DFT results

Within PBE, tetragonal CoNi2GeAl2 (#99) is found to have a volume per atom of 12.2 Å3/atom.

Within PET-MAD-S 1.6 (machine-learned potential), orthorhombic YScAlN3 (#44) is found to have a volume per atom of 11.6 Å3/atom.

Within r²SCAN+rVV10, CuSn (P6/mmm) (+1.2% biaxial strain in the (0001) plane) is found to have a volume per atom of 19.0 Å3/atom. Measurements on unstrained CuSn (P63/mmc) find a volume of 19.33 Å³/atom (diffraction).

L10 PtFe (#123) was studied in optB86b-vdW (remark: not the ground state; doubtful: the run may have ended in a false, metastable or unconverged electronic or spin state), where its volume per atom equals 13.6 Å3/atom. As measured, it has a volume of 13.80 Å³/atom (diffraction).

trigonal InGaP2 (#156) (under biaxial strain of -2.25% in the (10-10) plane) was studied in GFN1-xTB (tight binding), where its volume per atom equals 23.5 Å3/atom.

Within PET-OMAD-S (machine-learned potential), hexagonal tungsten monophosphide (WP) (#187) is found to have a volume per atom of 14.2 Å3/atom. In experiments on WP (Pnma), the volume is 14.39 Å³/atom (diffraction).

monoclinic KSc2CuO4 (#12) was studied in PBEsol, where its volume per atom equals 13.3 Å3/atom.

Within SevenNet-0+D3(BJ) (machine-learned potential), RbLuSe2 (R-3m) is found to have a volume per atom of 28.8 Å3/atom. Experiment gives RbLuSe2 (R-3m) a volume of 29.06 Å³/atom (153 K, diffraction).

rhombohedral aluminum(III) oxide (Al2O3) (#160) (ε_[0001] = +2.4%, uniaxial) was studied in PBE+D4, where its volume per atom equals 9.2 Å3/atom. In experiments on unstrained Al2O3 (R-3c), the volume is 8.47 Å³/atom (diffraction).

Within PBEsol, HfZr2TaSi4 (Pmm2) is found to have a volume per atom of 17.0 Å3/atom.

Within PBE+D3(BJ), monoclinic tantalum(IV) telluride (#12) is found to have a volume per atom of 25.2 Å3/atom. Measurements on TaTe2 (C2/m) find a volume of 26.32 Å³/atom (diffraction).

hexagonal MnRuAs (#189) (under biaxial strain of +1.5% in the (0001) plane) was studied in LAK, where its volume per atom equals 15.4 Å3/atom. As measured, unstrained MnRuAs (P-62m) has a volume of 14.76 Å³/atom (diffraction).